With DFT (PBEsol), we obtain for a (11$\bar{2}$0)-oriented surface of rhombohedral C1 In2 Te1 in R3m (film 7.9 angstroms in thickness) an electron affinity of 4.19 eV. With DFT-LDA, we obtain for a (001)-oriented surface of monoclinic Ge1 Ru2 Si1 in P2$_1$ (film 4.8 angstroms in thickness) a work function of 4.98 eV. With HSE06@PBE, we obtain for a (11$\bar{2}$0)-oriented surface of rhombohedral S1 Te1 Zn2 in R3m (film 4.1 angstroms in thickness) an electron affinity of 2.90 eV. With DFT (PBEsol), we obtain for monoclinic S3 Se2 Zn5 in Cm a lattice constant a of 6.689 Å, a lattice constant b of 3.862 Å and a lattice constant c of 15.98 Å. Calculations on rhombohedral C2 Si1 Zr1 in R3m with DFT (PBEsol) yield a formation energy of 0.03 eV per atom. With hybrid DFT (HSE06), we obtain for orthorhombic Hf2 O8 Ti1 Zr1 in C222 a computed band gap of 4.49 eV. With hybrid DFT (HSE06), we obtain for an isolated sheet of triclinic Br2 Nb1 Se2 in P$\bar{1}$ (thickness of 2 layers) a computed smallest direct gap of 1.886 eV. Calculations on an isolated sheet of S1 Se1 Sn1 with PBE+D3(BJ) (remark: doubtful) yield an ionization energy of 6.32 eV. With MACE-MPA-0 (machine-learned potential), we obtain for a (001)-oriented surface of tetragonal Li1 Ni1 O2 in I4$_1$/amd (film 6.3 angstroms in thickness) a surface energy of 1.22 J/m². With DFT (PBE), we obtain for monoclinic Al2 As2 Ga2 P1 Sb1 in P2 a hole mass (harmonic mean over directions) of 0.124 m_e, a shear modulus (Hill average) of 38.15 GPa, a Young's modulus (Hill average) of 94.93 GPa, a highest zone-centre vibration of the computed cell of 375.0 cm⁻¹, an energy of mixing from Ga4PAs2Sb and Al4PAs2Sb in the P-42m structure of 2.990 meV/atom and a Poisson's ratio (Hill average) of 0.244. Calculations on a sheet of InS in C2/m (1 layer) with HSE06@PBE yield an electron affinity of 3.47 eV. Calculations on a neutral missing Te atom (VTe) in hexagonal Ga2 Se1 Te1 in P$\bar{6}$m2 (32-atom cell, μ$_i$ = μ$_i$(pure element)) with PBE+D3(BJ) (remark: doubtful) yield a formation energy of 2.22 eV. With PW91, we obtain for orthorhombic Os1 Se2 in Pnnm (remark: doubtful: it includes the strain energy of another functional's geometry) a formation energy of -0.18 eV per atom. In experiments on Os1 Se2 (cubic, Pa-3), the formation enthalpy is -120.1 kJ/mol (298 K). With PBE+D3(BJ), we obtain for an isolated sheet of monoclinic Bi3 Sb1 Se1 Te5 in Cm (layer number N = 1) (remark: doubtful) a hole mass (harmonic mean over directions) of 0.442 m_e. Calculations on LaPt2GeSi in P4/nmm with DFT (PBE) yield a volume of 19.2 Å³ per atom. With SevenNet-l3i5+D3(BJ) (machine-learned potential), we obtain for tetragonal K1 Na3 Nb2 O12 Ta2 in P$\bar{4}$m2 a highest zone-centre vibration of the computed cell of 927.0 cm⁻¹. Calculations on YPt5 in P6/mmm with DFT-LDA yield a computed band gap of 0.00 eV. Calculations on monoclinic K1 Li1 Nb1 O6 Ta1 in C2 with SevenNet-l3i5 (machine-learned potential) yield a highest zone-centre vibration of the computed cell of 730.5 cm⁻¹. With DFT (PBE), we obtain for tetragonal Ba1 Li4 N2 in I4$_1$/amd (remark: doubtful: it includes the strain energy of another functional's geometry) a formation energy of -0.42 eV per atom. Calculations on a (001)-oriented surface of orthorhombic Ge1 Si1 W1 in Cmcm (film 11.5 angstroms in thickness) with PET-OMat-S (machine-learned potential) yield a surface energy of 1.66 J/m². Calculations on a neutral Mn vacancy in MnPtSb in F-43m (24-atom cell, from the pure elements) with DFT (PBEsol) yield a formation energy of 0.75 eV. Calculations on a (111)-oriented surface of cubic Fe in Fm$\bar{3}$m (film 3.9 angstroms in thickness) with DFT (PBE) (remark: doubtful) yield a work function of 5.07 eV. In the lab, Fe (Im-3m) shows a work function of 4.81 eV ((111) face). With PBE+D3(BJ), we obtain for wurtzite SnC a computed band gap of 1.10 eV. With DFT (PBE), we obtain for TiTaSi4 in Amm2 (remark: doubtful: it includes the strain energy of another functional's geometry) a formation energy of -0.41 eV per atom. With DFT (PBEsol), we obtain for a (001)-oriented surface of cubic As1 Na3 S4 in I$\bar{4}$3m (film 17.5 angstroms in thickness) a surface energy of 0.30 J/m². With DFT (PBEsol), we obtain for tetragonal Mo1 O5 P1 in P4/n a largest spin moment on one atom of 0.816 μB. Calculations on a (001)-oriented surface of cubic Mn in P4$_1$32 (film 5.9 angstroms in thickness) with DFT-LDA (remark: doubtful) yield a mean distance to the nearest neighbour of 2.196 Å, a distance between the film's outermost nuclei of 5.019 Å and a shortest distance between two atoms of 2.096 Å. Calculations on a (100)-oriented surface of tetragonal Al5 As4 P1 in I$\bar{4}$ (film 13.4 angstroms in thickness) with DFT-LDA yield an ionization energy of 4.85 eV. With HSEsol, we obtain for a (11$\bar{2}$0)-oriented surface of rhombohedral Al2 C1 O1 in R3m (film 9.7 angstroms in thickness) an electron affinity of 4.54 eV. With DFT (PBE), we obtain for an isolated sheet of tetragonal Cd1 Mo1 O6 Te1 in P$\bar{4}$2$_1$m (thickness of 2 layers) a computed smallest direct gap of 3.165 eV. In experiments on bulk Cd1 Mo1 O6 Te1 (tetragonal, P-421m), the band gap is 3.59 eV. With DFT (PBE), we obtain for rhombohedral B1 In1 P2 in R3m a density of states within about 0.2 eV of the Fermi level of 0.079 states/eV per atom. Calculations on a (100)-oriented surface of orthorhombic Ni1 Si2 Ti1 in Pmn2$_1$ (film 3.8 angstroms in thickness) with vdW-DF-cx yield a density of states within about 0.2 eV of the Fermi level of 0.623 states/eV per atom.